Sr2MgBN3 in P4/mmm; DFT (r2SCAN); density: 3.767 g/cm³; mean distance to the nearest neighbour: 2.001 Å; lattice constant a: 3.497 Å; lattice constant c: 9.095 Å; mean distance from the Mg site to its 6 nearest neighbours: 2.718 Å
B2 MnRh, biaxial ε_∥ = +0.8%, (110) plane; CHGNet 0.3.0 (machine-learned potential); energy relative to the unstrained cell: 0.903 meV/atom; mean in-plane stress, positive in tension: 1.150 GPa
NiCuIn in Imma; DFT (PBEsol); bulk modulus: 113 GPa
RbLi2BiBr3Cl3 in P1; AM05; energy of mixing from RbLi2BiCl6 and RbLi2BiBr6 in the R-3 structure: -1.385 meV/atom
InGa2AlO6 in R-3, 5 GPa; DFT (PBEsol); volume: 10.3 Å³/atom
SrCaNI in P-3m1, -1.5% biaxial strain in the (0001) plane; PBE0+SOC; computed band gap: 3.67 eV
ordered In0.5Ga0.5P in Cmmm; r2SCAN+D3(BJ); computed smallest direct gap: 1.425 eV [experiment: In0.5Ga0.5P (alloy, F-43m): band gap 1.9 eV (295 K)]
BaSrCdAs2 in Cmc2_1; hybrid DFT (HSE06); computed smallest direct gap: 1.238 eV
Sc2SbSe in P4/mmm; DFT (r2SCAN); density of states within about 0.2 eV of the Fermi level: 0.464 states/eV per atom; mean Fermi velocity: 5.469 10⁵ m/s; Drude plasma energy (mean over directions): 4.155 eV; Drude plasma energy (in the basal plane): 4.075 eV; Drude plasma energy (along c): 4.312 eV; resistivity times mean free path, ρλ (mean over directions): 16.96 10⁻¹⁶ Ω m²
ordered Zr0.5Ti0.5N in R-3m; DFT (r2SCAN); density of states within about 0.2 eV of the Fermi level: 0.392 states/eV per atom; mean Fermi velocity: 6.817 10⁵ m/s; Drude plasma energy (mean over directions): 7.422 eV; Drude plasma energy (in the basal plane): 7.365 eV; Drude plasma energy (along c): 7.535 eV; resistivity times mean free path, ρλ (mean over directions): 7.026 10⁻¹⁶ Ω m²
LiSrP in P4/nmm; DFT-LDA; lowest optical phonon at the zone centre (negative if imaginary): 103.9 cm⁻¹
Fe5Sn in P-3m1; WC; magnetic moment: 1.94 μB/atom
Ti6HfNb2In3 in Cmmm, +1.2% biaxial strain in the (001) plane; HSE12+SOC; computed band gap: 0.00 eV
LiRhSe2 in R3m; PBEsol+DMFT; largest lasting moment of a d shell in the paramagnet: 0.000 μB; largest instantaneous moment of a d shell: 1.161 μB
Au3AsS4 in Pmn2_1; r2SCAN-L; computed smallest direct gap: 0.227 eV
MgCdCu in P4/nmm, constrained to the MgAgCu lattice; DFT (r2SCAN); mean distance to the nearest neighbour: 2.672 Å; mean distance from the Cd site to its 14 nearest neighbours: 3.081 Å
AlBN2 in Pmc21, -3.6% biaxial strain in the (100) plane; DFT (r2SCAN); lattice constant a: 2.886 Å; lattice constant b: 4.823 Å; lattice constant c: 4.390 Å; density: 3.576 g/cm³; mean distance to the nearest neighbour: 1.631 Å; shortest distance from B to its first shell of neighbours: 1.516 Å
Cd2Zn4TeSSe4 in P1; DFT (PBEsol); formation energy: -0.60 eV/atom
geikielite (MgTiO3), biaxial ε_∥ = +1%, (11-20) plane; PBEsol+DMFT; largest lasting moment of a d shell in the paramagnet: 0.034 μB; largest instantaneous moment of a d shell: 1.168 μB
Co4Cu5 in I4/mmm, constrained to the Co4Pt5 lattice; DFT (r2SCAN); magnetic moment: 0.88 μB/atom
In8P3As4Sb in Pm; DFT (PBEsol); lowest optical phonon at the zone centre (negative if imaginary): 31.23 cm⁻¹
NaInTe2 in I-42d; r2SCAN+D3(BJ) (remark: doubtful: it includes the strain energy of another functional's geometry); formation energy: -0.72 eV/atom
In2O3 in R3m; MACE-MPA-0 (machine-learned potential); volume: 14.0 Å³/atom [experiment: In2O3 (R-3c): volume 12.61 Å³/atom (diffraction)]
Cs2AuSb in Cmcm; PET-OMat-S (machine-learned potential); bulk modulus: 13 GPa
Au2Cu2InSn in I4mm; DFT-LDA; density of states within about 0.2 eV of the Fermi level: 0.294 states/eV per atom
Ti2Zr2N in P4/mmm; r2SCAN+SOC; volume: 16.4 Å³/atom
ordered Zn0.5Hg0.5S in Pmn2_1, biaxial ε_∥ = +0.75%, (001) plane; DFT (r2SCAN); computed smallest direct gap: 0.931 eV
In2GaP2As in Cm; DFT (PBEsol) (remark: without LO-TO splitting); highest zone-center phonon: 348 cm-1
Mg2Zn3SSe4 in R3m, biaxial ε_∥ = -1.6%, (10-10) plane; DFT (PBEsol); volume: 22.7 Å³/atom
V2S5 in P21/m; r2SCAN+D3(BJ); mean distance from the S site to its first shell of neighbours: 2.239 Å
NaCa2InBr6 in R3; DFT (PBEsol); elastic constant C33: 26.74 GPa; elastic constant C44: 9.78 GPa; Poisson's ratio (Hill average): 0.355; longitudinal speed of sound in a polycrystal: 2.993 km/s; transverse speed of sound in a polycrystal: 1.419 km/s; elastic Debye temperature: 149.2 K
ScZrN in P-6m2, biaxial ε_∥ = -0.75%, (11-20) plane; PET-MAD-S 1.6 (machine-learned potential) (remark: without LO-TO splitting); highest zone-center phonon: 551 cm-1